Simulation summary

crystal & space group & case & method & remark & result & measured \\
\hline
MnPd$_2$Pt$_9$ & P4/mmm & on the lattice of MnCo2Pt9 & PBEsol+DMFT & - & largest screened d-shell local moment in the paramagnetic phase 3.974 Bohr magnetons; largest instantaneous d-shell magnetic moment 4.079 Bohr magnetons & - \\
InPd$_6$Te & P4/mmm & +1% uniaxial strain along [110] & DFT (PBEsol) & - & mean atomic volume 16 Å³ per atom & - \\
Sr$_4$TiGeO$_8$ & Cmmm & on the lattice of Sr4SiGeO8 & hybrid DFT (HSE06) & - & calculated VBM–CBM gap 4.9 eV & - \\
C$_5$H$_4$O$_3$ & P2$_1$/c & at 4 GPa & rVV10 & - & mean atomic volume 8 Å³ per atom & C5H4O3 (P21/c) at ambient pressure: volume 10.32 Å³/atom (293 K, diffraction) \\
monoclinic lanthanum dititanate & - & - & r2SCAN+D3(BJ) & without LO-TO splitting & highest phonon wavenumber at q = 0 (without LO–TO splitting) 802 1/cm & - \\
Mo$_3$GaC$_2$ & P6$_3$/mmc & - & LDA (VWN) & - & density of electronic states g(E) within roughly 0.4 eV on either side of the Fermi level 0.673 states/eV per atom & - \\
WMoO$_6$ & R3m & - & DFT (r2SCAN) & - & conduction-band effective mass 0.84 m_e & - \\
niobium & Cccm & - & DFT (r2SCAN) & - & calculated VBM–CBM gap 0.0 eV & Nb (Im-3m): band gap 0 eV (a metal, no gap) \\
Ag$_2$CdSnSSe$_3$ & Amm2 & - & DFT (PBEsol) & - & mean atomic volume 26 Å³ per atom & - \\
Y2Au5P2 & P4/mmm & - & PET-OMat-S (machine-learned potential) & - & formation energy -0.5 eV/atom & - \\
NiAgB$_2$F$_8$ & P$\bar{3}$m1 & - & vdW-DF-C09 & - & net spin moment 0.1 μB per atom & - \\
Y2Co5P2 & P4/mmm & +3% biaxial strain in the (001) plane & DFT (PBEsol) & - & density of electronic states g(E) within roughly 0.2 eV on either side of the Fermi level 0.742 states/eV per atom; DOS spin polarization near E$_F$ -34.49 %; maximum site-projected spin moment 0.451 Bohr magnetons; E(ε) − E(0) 18.68 meV atom⁻¹; mean in-plane normal stress in the tension-positive convention 6.852 GPa & - \\
Y3Ru2Pb & P4/mmm & - & DFT (r2SCAN) & - & lowest optical phonon frequency at Γ (imaginary shown as negative) 49.61 1/cm & - \\
CdSiN$_2$ & I$\bar{4}$2d & +2.4% biaxial strain in the (001) plane & DFT (r2SCAN) & - & mean atomic volume 12 Å³ per atom & - \\
InBr$_2$I & P6$_3$/mmc & - & DFT (r2SCAN) & doubtful: it relaxed to a cell whose proportions differ from the given one's by over 8% & formation energy -0.5 eV/atom & - \\
BeMg$_6$Te$_7$ & R3 & - & DFT (PBEsol) & - & mean atomic volume 31 Å³ per atom & - \\
RhBiSe & P2$_1$3 & at 1.5 GPa & hybrid DFT (HSE06) & - & cell parameter a 6.266 Å; theoretical density 10.55 g/cc; avg. NN distance r$_{NN}$ 2.576 Å; shortest Se–neighbor distance in the first coordination shell 2.529 Å; first-shell Se bond distance (max.) 2.721 Å; volume change -1.234 % & RhBiSe (P213) at ambient pressure: a = 6.283 Å; RhBiSe (pyrite type, P213) at ambient pressure: density 10.47 g/cm³ (298 K, ordered, X-ray density) \\
FePtO$_3$ & Cmmm & - & WC & - & net spin moment 0.6 μB per atom & - \\
ScRu$_2$As$_2$ & I4/mmm & - & PET-MAD-S 1.6 (machine-learned potential) & - & mean atomic volume 17 Å³ per atom & - \\
CsInBiH & P3m1 & -2% biaxial strain in the (0001) plane & DFT (PBEsol) & - & mean atomic volume 32 Å³ per atom & - \\
Ni$_5$Cu & P$\bar{6}$m2 & +1.5% biaxial strain in the (0001) plane, other dimensions held & DFT (PBEsol) & - & E(ε) − E(0) 7.257 meV atom⁻¹; mean in-plane normal stress in the tension-positive convention 6.896 GPa & - \\
Ti$_7$Ni & Im$\bar{3}$m & - & DFT (r2SCAN) & - & formation energy 0.0 eV/atom & - \\
CsVI6 & F-43m & - & WC & - & density of electronic states g(E) within roughly 0.2 eV on either side of the Fermi level 1.263 states/eV per atom; DOS spin polarization near E$_F$ 59.77 %; maximum site-projected spin moment 1.015 Bohr magnetons & - \\
SnIBr$_2$ & C2/m & -2% biaxial strain in the (001) plane & rev-vdW-DF2 & - & calculated min. direct gap 1.596 eV & - \\